When CuAl2AsSe2 [I-4m2, No. 119] is calculated with r2SCAN, the density is 4.41 g/cm³, the energy above competing phases is 13 meV/atom and the cohesive energy is 3.87 eV/atom.
When ZrSiO4(100) surface [I41/amd, No. 141] is calculated with HSE06, as a correction to r²SCAN+rVV10, the ionisation energy by HSE06 is 8.99 eV and the electron affinity by HSE06 is 2.50 eV.
When Ca12(SO)(O2)5F12 [P1, No. 1] is calculated with r2SCAN, the volume is 13.5 Å³ per atom.
When HfNbC2 [R-3m, No. 166] is calculated with PBEsol, the shear modulus is 209 GPa and the Young's modulus is 504 GPa.
When Cu2ZnGeTe2Se2 [C2, No. 5] is calculated with HSE06, the calculated least direct gap is 0.75 eV, the calculated band gap with spin-orbit coupling is 0.61 eV, the density is 5.70 g/cm³ and the energy above competing phases is 24 meV/atom.
When a neutral Te vacancy in YAgTe2 [P3m1] (Te-rich) is calculated with r²SCAN+rVV10, the formation energy is 2.06 eV.
When VCr2Si [P42/mmc, No. 131] is calculated with r2SCAN, the volume is 11.7 Å³ per atom.
We ran r2SCAN on Ca3Pd4As4(001) surface [Pmmm, No. 47] and found that its surface energy is 1.01 J/m².
When Ca2HfO4 [Pbam] is calculated with a hybrid's calculation of manganese's light (HSE06 ΔSCF on r²SCAN+U's structure, scaled to measurement), the energy of Mn²⁺'s emission is 1.584 eV.
We ran r2SCAN on LiCdGe(010) surface [P21/c, No. 14] and found that its surface energy is 0.56 J/m².
We ran r²SCAN+U on CuAl2O4 [I41/amd, No. 141] and found that its density is 4.61 g/cm³ and its energy above competing phases is 42 meV/atom. Experimentally, CuAl2O4 (spinel, Fd-3m) has a density of 4.55 g/cm³ (X-ray density).
We ran r²SCAN+rVV10 on BiSc8S4(110) surface [I4/m, No. 87] and found that its surface energy is 0.89 J/m².